Compound  Symmetry  Case  experiment  Method  Remark  Result
Mn11In4Sn  P2/m  -  -  DFT-PBE  -  magnetic moment 0.17 μB per atom
Ba2TiVO6  P4/mmm  -  -  DFT-PBE  -  average DOS within approximately ±0.2 eV of the Fermi level 0.244 states/eV per atom; spin polarization around the Fermi energy 81.50 %; largest local spin magnetic moment μ_spin 0.866 μ_B
Mn2GaAlPb2  P4mm  -  -  MACE-MPA-0 (machine-learned potential)  -  elastic stiffness c44 20.70 GPa; ν_VRH 0.260; longitudinal acoustic velocity (polycrystalline average) 2.731 km/s; S-wave velocity of the polycrystalline material 1.556 km/s; θD^el 189.7 K
ordered PbS0.5Se0.5  -  sheet  -  WC  doubtful  EA 3.18 eV
cubic ruthenium diselenide  -  -  band gap = 0.9 eV  GW (G0W0@PBE)  doubtful: the gap is so narrow that the bands may be crossed or inverted  theoretical band gap 0.07 eV
LiCuSn2  P-3m1  -  -  DFT-PBE  -  a 4.236 Å; c-axis length 5.506 Å; density ρ 5.975 g/cm³; mean nearest-neighbor separation 2.700 Å
B2 TiAu  -  -  a = 3.254 Å (diffraction)  DFT-PBE  -  density ρ 11.60 g/cm³; mean nearest-neighbor separation 2.834 Å; a 3.272 Å; average distance from the Au site to its 8 nearest neighbors 2.834 Å
bismuth scandate (BiScO3)  R3c  -  -  LAK  -  ΔHf -2.63 eV per atom
ZnO  P63/mmc  -  ZnO (wurtzite, P63mc): formation enthalpy = -350.5 kJ/mol (298.15 K)  PBE+D2  doubtful: it includes the strain energy of another functional's geometry  ΔHf -1.21 eV per atom
Ga2SeS  -  sheet, +4% biaxial strain in its plane  -  HSE06@PBE  -  theoretical band gap 1.96 eV
SnGeS2  Pmc21  -  -  rev-vdW-DF2  -  density ρ 4.665 g/cm³; mean nearest-neighbor separation 2.499 Å; a 3.841 Å; unit cell dimension b 4.336 Å; c-axis length 10.92 Å; average distance from the S site to its 3 nearest neighbors 2.577 Å
ZrGeSi  Fdd2  -  -  PET-MAD-S 1.6 (machine-learned potential)  -  ΔHf -0.53 eV per atom